Crystal & Symmetry & System & Theory & Result & experiment \\
\hline
TiMoPt$_{4}$ & #216 & - & EAM (force field) & atomic volume 16 Å³ per atom & - \\
TiIrSi$_{2}$ & #26 & - & LDA & formation enthalpy -0.6 eV/atom & - \\
CsAgCl2 & Cmcm & - & SCAN & hole effective mass m$_{h}$* harmonically averaged over directions 1.333 m_0 & - \\
Hf2TiSiO8 & I-4m2 & +1.2% uniaxial strain along [110] & PET-OMat-S (machine-learned potential) & atomic volume 12 Å³ per atom & - \\
VMoN2 & P-3m1 & - & r²SCAN & average DOS within approximately ±0.2 eV of the Fermi level 0.461 states/eV per atom; mean Fermi velocity ⟨v$_{F}$⟩ 5.067 10⁵ m/s & - \\
Y4Bi2NbSbS14 & C2/m & - & GGA-PBE & formation enthalpy -1.0 eV/atom & - \\
Ca$_{2}$N (dicalcium nitride) & #166 & - & PBE+D3 & atomic volume 24 Å³ per atom & volume = 24.02 Å³/atom (298 K, diffraction) \\
ScIn2Al2N5 & R3m & - & GGA-PBE & atomic volume 14 Å³ per atom & - \\